FeNiF4 (Cmmm, no. 65)
functional: HSEsol
max. atomic spin moment ms: 3.446 μB

trigonal Cs3Sb2Br9 (P-3m1), -1% uniaxial strain along [1-100]
functional: WC
computed lowest direct bandgap: 1.964 eV
lab value: unstrained Cs3Sb2Br9 (P-3m1): optical gap = 2.3 eV (powder)

Mn3CuZn4 (Im-3m), -1% biaxial strain in the (111) plane
functional: GGA-PBE
a-axis length: 5.974 Å
density ρ: 7.633 g/cm^3
mean nearest-neighbor separation: 2.579 Å
shortest Zn nearest-neighbour distance: 2.579 Å
maximum distance from Zn to its first-shell neighbors: 2.608 Å

rutile CrO2 (P42/mnm)
functional: GGA-PBEsol
DOS within ~0.2 eV of EF: 0.250 states/eV per atom
spin polarisation near the Fermi level: 99.99 %
max. atomic spin moment ms: 2.064 μB